Computed values

Compound  Symmetry  System  Method  Atomic volume [Å^3/atom]  experiment
rhombohedral CaCN2  R-3m  -  r2SCAN meta-GGA  15  volume 14.54 Å³/atom (diffraction)
rhombohedral ZnHg2Cd2Se5  R3m  -  r2SCAN0  27  -
monoclinic Ta3Ti  C2/m  -  BEEF-vdW  18  -
orthorhombic PdTl2ClBr3  Amm2  -  GGA-PBEsol  32  -
tetragonal AlMoNbTi  P4mm  -  r2SCAN meta-GGA  16  -
hexagonal PdAg5  P-62m  -  r2SCAN+rVV10  17  -
KICl2  P63/mmc  -  DFT-LDA  37  KICl2 (P21/c): volume 33.47 Å³/atom (diffraction)
trigonal HfCs2F6  P-3m1  -  r2SCAN meta-GGA  19  volume 19.65 Å³/atom (diffraction)
orthorhombic AcLi2BSe2S2  Fmm2  -  r2SCAN+D3(BJ)-ATM  20  -
monoclinic CaOCl  C2/m  -  rVV10  20  -
rhombohedral RbCsHBr  R3m  -  vdW-DF3-opt1  35  -
trigonal RhIrBaO6  P312  -0.5% [0001] uniaxial strain  GGA-PBEsol  15  -
LaYO2H2  P-4m2  1 + 1 superlattice  HSE12  14  -
orthorhombic AgNb5  Cmmm  -  GGA-PBEsol  17  -
tetragonal CdAu2I4  P-42m  -  r2SCAN meta-GGA  37  -
rhombohedral Zn2Hg2CdSe5  R3m  biaxial ε∥ = +1.2%, (0001) plane  MS-PBEl  27  -
orthorhombic In2Al2N2PAs  Pmm2  -  GGA-PBEsol  18  -
LaPdIn2Si  Imm2  -  r2SCAN+SOC  22  -
hexagonal CaBaAs2  P-6m2  -  HSE06 hybrid DFT  32  -
chalcopyrite ZnSiP2  I-42d  -  WC  19  -
Al2HfN2  R-3m  -  r2SCAN+D3(BJ)  11  -
rhombohedral BiZn2ScO6  R3  -  GGA-PBEsol  12  -
2H-WSe2  P63/mmc  at 3 GPa  PET-OMAD-S+D3(BJ) (machine-learned potential)  18  WSe2 (P63/mmc) at ambient pressure: volume 20.26 Å³/atom (diffraction)
rock-salt HfN  Fm-3m  +1.2% [111] uniaxial strain  LAK  12  unstrained HfN (Fm-3m): volume 11.53 Å³/atom (diffraction)